Computed values

PBEsol predicts that Cs2NiCl5 (I4mm) has a largest single-site spin moment (m_max) of 0.646 μB. HSE06 gives the (100) Cl5 Fr2 Mo1 O1 surface (I4mm) (7.3 Å film) a largest single-site spin moment (m_max) of 0.483 μB. r²SCAN gives Ag2 Fe1 K1 O8 V2 (P3̄) (remark: not the ground state) a largest single-site spin moment (m_max) of 4.048 μB. In experiments on it, the ordered moment is 3 μB (for Fe, 1.5 K, neutron powder diffraction). LAK predicts that a neutral hydrogen monovacancy in a sheet of H2 Li1 N1 (48-atom cell) (remark: doubtful: the result may have an error that comes from the set-up or the analysis) has a largest single-site spin moment (m_max) of 0.614 μB. r2SCAN+D4 predicts that Cu1 F5 Rb2 (P4/mmm) has a largest single-site spin moment (m_max) of 1.156 μB. r²SCAN predicts that a sheet of VPtSe3Te has a largest single-site spin moment (m_max) of 1.299 μB. PBEsol predicts that a 2D form of Am1 Br1 O1 has a largest single-site spin moment (m_max) of 5.304 μB. LDA+U gives Rb4K2Fe2O5 (Cm) a largest single-site spin moment (m_max) of 3.554 μB. N12 gives Ba2CuTeO6 (C2/m) a largest single-site spin moment (m_max) of 0.535 μB. PBEsol predicts that Cr1 O8 Sb1 Sc2 (Cmmm) has a largest single-site spin moment (m_max) of 0.940 μB. PBEsol predicts that Nb substituting for Cu in 2H-ScCuO2 (P63/mmc) (1 in 8) (remark: doubtful: differences from other cells or methods may come from unequal k-meshes, smearings or other settings) has a largest single-site spin moment (m_max) of 0.751 μB. LDA+U predicts that the (100) Bi1 O3 V1 surface (Pnma) (8.4 Å film) has a largest single-site spin moment (m_max) of 1.871 μB. PBEsol predicts that NiSeO3 (Pnma) (remark: not the ground state) has a largest single-site spin moment (m_max) of 1.580 μB. In experiments on NiSeO3 (Pnma), the ordered moment is 2.11 μB (perovskite, for Ni, 2.3 K, neutron powder diffraction). GAM predicts that CaCu3SiGe3O12 (R-3) has a largest single-site spin moment (m_max) of 0.541 μB and a ΔH_mix relative to CaCu₃Ge₄O₁₂ (Im3̄) and CaCu₃Si₄O₁₂ (Im3̄) of 5.955 meV/atom. rVV10 gives a sheet of DySBr (Pmmn) (2 layers) a largest single-site spin moment (m_max) of 4.839 μB. r²SCAN predicts that Al26 P27 Te1 (F4̄3m) (remark: doubtful) has a largest single-site spin moment (m_max) of 0.047 μB. r2SCAN0 predicts that Bi substituting for Te (site 2 of 4) in WMoSe2Te2 (P3m1) (1 in 12) has a largest single-site spin moment (m_max) of 0.192 μB. PBEsol gives a neutral O interstitial in CuSO4 (P-42c) (24-atom cell) a largest single-site spin moment (m_max) of 0.614 μB. HSE06 gives the (010) In1 Mo1 O4 surface (Cmmm) (10.2 Å film) (remark: doubtful: the run may have ended in a false, metastable or unconverged electronic or spin state) a largest single-site spin moment (m_max) of 0.982 μB. r²SCAN gives a 2D form of Cu1 Ge1 O3 (C2/m) (1 layer) (remark: not the ground state) a largest single-site spin moment (m_max) of 0.694 μB. MS-PBEl gives the (101̄0) Cs1 I3 Ni1 surface (P6₃/mmc) (20.5 Å film) (remark: not the ground state) a largest single-site spin moment (m_max) of 1.441 μB. PBEsol predicts that sulfur replacing chlorine (site 2 of 2) in Cl1 Rb1 (R3m) (12.5% S) (remark: doubtful: differences from other cells or methods may come from unequal k-meshes, smearings or other settings) has a largest single-site spin moment (m_max) of 0.818 μB. PBEsol predicts that the (101̄0) Mn2 O6 Ti1 surface (P3̄1m) (12.4 Å film) (remark: not the ground state) has a largest single-site spin moment (m_max) of 2.428 μB. LDA predicts that Ag1 As1 Ni2 O6 (R3) has a largest single-site spin moment (m_max) of 1.389 μB.